DFT results

We ran r²SCAN on tetragonal HfSn2O6 (P42/mnm) and found that its formation energy per atom is -2.5 eV atom⁻¹.
We ran r2SCAN+rVV10 on orthorhombic Tl2Cd2ICl5 (Imm2) and found that its mass density is 5.44 g/cm^3, its decomposition energy ΔE_d (compound minus competing phases) is 51 meV/atom and its cohesive energy is 2.76 eV atom⁻¹.
When hexagonal CaEuAs2 (P-6m2) is calculated with r²SCAN, the largest local moment is 6.70 μB, the saturation magnetization is 0.72 T, the absolute DOS spin polarization at E_F is 83 % and the FM stabilisation energy against the most favourable competing order is 0.0 meV per magnetic atom.
When monoclinic yttrium manganate (YMnO3) (P21/m) is calculated with r2SCAN+U+rVV10, the V/N is 11 Å^3/atom. As measured, YMnO3 (P63cm) has a volume of 12.41 Å³/atom (293 K, diffraction).
When orthorhombic NbO2I (Pnma) is calculated with r2SCAN+D4, the magnetic moment per atom is 0.0 μB per atom.
We ran r²SCAN on cubic Li2MgSn (Fm-3m) and found that its mass density is 3.55 g/cm^3, its decomposition energy ΔE_d (compound minus competing phases) is 46 meV/atom, its cohesive energy is 2.38 eV atom⁻¹ and its total DOS at the Fermi energy is 0.20 per eV per atom.
We ran r2SCAN+rVV10 on orthorhombic CuNCl (Pbam) and found that its formation energy per atom is -0.3 eV atom⁻¹.
When orthorhombic LiMnF3 (Pna21) is calculated with GGA-PBE, the V/N is 13 Å^3/atom.
When monoclinic KBaNbO4 (C2/m) is calculated with PET-MAD, harmonic (on a structure that the potential relaxed and DFT didn't), the frequency of the softest zone-centre optic mode with a machine-learning interatomic potential (negative when imaginary) is 29 cm-1, the ML-potential frequency of the top Gamma-point phonon excluding the LO shift is 801 cm-1, the lowest phonon frequency at cell-doubling wavevectors from a machine-learning potential (negative if imaginary) is -34 cm-1, the most negative phonon frequency (MLIP, 0 if no imaginary modes) is -34 cm-1 and the upper limit of the phonon spectrum predicted by an ML potential is 806 cm-1.
We ran r²SCAN on Ag2ReCl6 (Fm-3m) and found that its largest local moment is 1.75 μB, its saturation magnetization is 0.00 T and its FM stabilisation energy against the most favourable competing order is -40 meV per magnetic atom.
We ran r2SCAN+rVV10 on tetragonal aluminium metaphosphate (AlP3O9) (I-42d) and found that its formation energy per atom is -2.5 eV atom⁻¹.
When tetragonal AgPN2 (I-42d) is calculated with r2SCAN+rVV10, the V/N is 11 Å^3/atom.
When rhombohedral Li4CaAs2 (R-3m) is calculated with r²SCAN, the magnetic moment per atom is 0.0 μB per atom.
When rhombohedral FeF3 (R-3c) is calculated with r2SCAN+U, the min. optical phonon freq. (Γ point) is 110 cm-1 and the maximum phonon frequency ω_max at the Gamma point (no NAC) is 634 cm-1.
We ran r2SCAN+rVV10 on LaZnPO (P4/nmm) and found that its magnetic moment per atom is 0.0 μB per atom.
We ran r²SCAN on monoclinic LiGdW2B6 (Pm) and found that its V/N is 11 Å^3/atom.
We ran r²SCAN on FeVO4 (F-43m) and found that its V/N is 23 Å^3/atom. In the lab, FeVO4 (Cmcm) shows a volume of 11.86 Å³/atom (diffraction).
When Rb3NiO2(CO3) (P-1) is calculated with r2SCAN+U, the calculated E_g (direct) is 1.66 eV.
When monoclinic CuMnF4 (P2/c) is calculated with r2SCAN+U, the calculated E_g (direct) is 0.62 eV.
When hexagonal CeRh3B2 (P6/mmm) is calculated with r²SCAN, the modulus of rigidity (G) is 106 GPa and the Young modulus is 275 GPa.
When tetragonal Li3RuZn2 (P4/mmm) is calculated with r²SCAN, the V/N is 16 Å^3/atom.
We ran r2SCAN+rVV10 on Na2Sr2AsCl3 (R-3m) and found that its mass density is 3.14 g/cm^3, its decomposition energy ΔE_d (compound minus competing phases) is 45 meV/atom and its cohesive energy is 3.68 eV atom⁻¹.
When cubic YCu3Al4O12 (Ia-3) is calculated with r²SCAN, the V/N is 11 Å^3/atom.
When monoclinic Ag2PdBr6 (C2/m) is calculated with HSEsol, the calculated E_gap is 0.5 eV.
We ran r²SCAN on orthorhombic CsLuCdS3 (Cmcm) and found that its magnetic moment per atom is 0.0 μB per atom.
We ran r²SCAN on Li5CoO4 (C2) and found that its largest local moment is 2.66 μB, its saturation magnetization is 0.00 T and its FM stabilisation energy against the most favourable competing order is -34 meV per magnetic atom.
We ran r²SCAN on VWC2 (P63/mmc) and found that its largest local moment is 0.72 μB, its saturation magnetization is 0.00 T, its absolute DOS spin polarization at E_F is 0.0 % and its FM stabilisation energy against the most favourable competing order is -5 meV per magnetic atom.
When Sr2ZrGeO6 (Fm-3m) is calculated with G₀W₀@r2SCAN, before the exciton, the calculated G0W0 band gap without excitonic effects is 6.61 eV.
We ran r2SCAN+U on Cs2Mn2V3O11 (Cm) and found that its mass density is 3.50 g/cm^3 and its decomposition energy ΔE_d (compound minus competing phases) is 82 meV/atom.
When γ-TiFeH2 (Cmmm) is calculated with GGA-PBE, the magnetic moment per atom is 0.0 μB per atom.
When hexagonal beta-cuprous thiocyanate is calculated with r²SCAN, the modulus of rigidity (G) is 16 GPa and the Young modulus is 44 GPa.
We ran r²SCAN on orthorhombic RbPdH (Cmcm) and found that its decomposition energy ΔE_d (compound minus competing phases) is -9 meV/atom.